Ti₃Ir₂NiGaSi₂ (Amm2, no. 38); r²SCAN; atomic volume: 14.0 Å^3/atom
AgCd2GaSe4 (Cm); PBEsol; atomic volume: 26.2 Å^3/atom
CaCu₂In (Pmma, no. 51); r²SCAN; atomic volume: 19.1 Å^3/atom
Mo4CoGaS8 (F-43m); r²SCAN; atomic volume: 17.4 Å^3/atom
NbCuAl (I4mm, no. 107); r2SCAN+SOC; atomic volume: 14.7 Å^3/atom
SrIrGe3 (I4mm); r²SCAN; atomic volume: 20.2 Å^3/atom
BiSb₃Te₆ (Pm, no. 6); r2SCAN+D3(BJ); atomic volume: 33.7 Å^3/atom
MgTiZn (P4/nmm); r²SCAN; atomic volume: 17.5 Å^3/atom
CuGe (P6₃/mmc, no. 194); PET-OMAD-S (machine-learned potential); atomic volume: 15.0 Å^3/atom
InS₂ (C2/m, no. 12); LDA; atomic volume: 21.5 Å^3/atom
Zn4Ge4Te3Se (P3m1); r²SCAN; atomic volume: 21.8 Å^3/atom
Zn₅S₄Se (I4̄, no. 82); HSE06; atomic volume: 20.6 Å^3/atom
CsKS (Pnma); PBEsol; atomic volume: 33.8 Å^3/atom
CaPdP (Amm2, no. 38); r²SCAN; atomic volume: 19.9 Å^3/atom
TaMoW₂Se₈ (Pmm2, no. 25); r2SCAN+D3(BJ); atomic volume: 20.9 Å^3/atom
BaAg₂Ge₂ (I4/mmm, no. 139); r2SCAN+SOC; atomic volume: 23.0 Å^3/atom [experimental value: volume 22.42 Å³/atom (diffraction)]